Simulation summary

CsRbO (No. 216) was studied in SevenNet-l3i5 (machine-learned potential), where its mean atomic volume equals 29.4 A^3/atom.

When K2PtI6 (P4/mnc) is measured, the volume is 37.90 Å³/atom (diffraction). Within DFT (PBE), cubic potassium iodoplatinate is found to have a mean atomic volume of 41.2 A^3/atom.

RuCo₃NiSi₁₀ (No. 44) (+2% (001) biaxial strain) was studied in r2SCAN meta-GGA, where its mean atomic volume equals 13.3 A^3/atom.

Within DFT (PBE), YCd₄PO₄ (No. 123) (+2.4% (001) biaxial strain) is found to have a mean atomic volume of 17.5 A^3/atom.